According to r²SCAN+D3(BJ), Ru substituting for Ga in zinc-blende GaN in F-43m (1 in 16) has a net spin moment of the cell of 0.926 μB and a largest spin moment on one atom of 0.474 μB. At the PBEsol level, the (100) surface of CsCo2S2 in I4/mmm (3.7 Å film) shows a mean distance to the nearest neighbour of 2.381 Å, a distance between the film's outermost nuclei of 2.711 Å and a shortest distance between two atoms of 2.087 Å. According to r²SCAN+rVV10, a neutral missing Co atom (VCo) in LaIrCoSi2 in I-4m2, #119 (25-atom simulation cell) has a density of states within about 0.4 eV of the Fermi level of 0.463 states/eV per atom. At the rev-vdW-DF2 level, Sc2Pt4AlGe in Amm2, #38 shows a density of states within about 0.4 eV of the Fermi level of 0.323 states/eV per atom. At the r2SCAN level, Ni6Cu5Al in Immm, #71 shows a formation energy of -0.07 eV per atom. At the HSE06 level, Cs2AgCl(001) surface in Cmcm, #63 (thickness t = 4.9 Å) shows a computed band gap of 0.81 eV. At the r2SCAN level, Ba substituting for Lu (BaLu) in LiLuC2O6 in R-3, #148 (1 out of 4) shows a net spin moment of the cell of 1 μB and a largest spin moment on one atom of 0.043 μB. At the LDA level, Re substituting for Mn (ReMn) in L21 MnCu2In (1 out of 8) shows a density of states within about 0.4 eV of the Fermi level of 0.412 states/eV per atom, a spin polarisation near the Fermi level of -21.39 % and a largest spin moment on one atom of 3.562 μB. At the r²SCAN+D3(BJ) level, GeSeS in Pc, #7 shows a hole mass (harmonic mean over directions) of 0.547 m_e. According to PBEsol+DMFT, CaLaCo4P4(101) surface in P4/mmm, #123 (thickness t = 3.5 Å) has a largest lasting moment of a d shell in the paramagnet of 0.739 μB, a largest instantaneous moment of a d shell of 1.518 μB and a mass enhancement of the quasiparticles of 1.874. According to PBEsol+D3(BJ), AgGaP2S6 in C2, #5 (remark: doubtful: it includes the strain energy of another functional's geometry) has a formation energy of -0.41 eV per atom. At the r2SCAN level, Ge substituting for S (GeS) in chalcopyrite CuAlS2 in I-42d, #122 (1 out of 16) (remark: doubtful) shows a net spin moment of the cell of 0.222 μB and a largest spin moment on one atom of 0.052 μB. According to MACE-MPA-0 (machine-learned potential), PtNi2 in C2/m, #12 has a volume of 12.6 Å³ per atom. According to PBEsol, Mo substituting for Cd (MoCd) in CdIn2O4 in I41/amd, #141 (1 out of 4) (remark: doubtful: the moment doesn't fit the electron count, so bands are partly filled on this k-mesh) has a computed widest gap near the Fermi level of 0.901 eV and a computed gap between filled and empty levels of 0.000 eV. At the r2SCAN level, Zr4C2N in Cmmm, #65 shows a volume of 14.6 Å³ per atom. At the r²SCAN+D3(BJ)-ATM level, CdSnO3(11-20) surface in R3c, #161 (thickness t = 8.3 Å) shows a computed smallest direct gap of 1.300 eV. In experiments on bulk CdSnO3 (Pnma), the band gap is 3.0 eV (powder).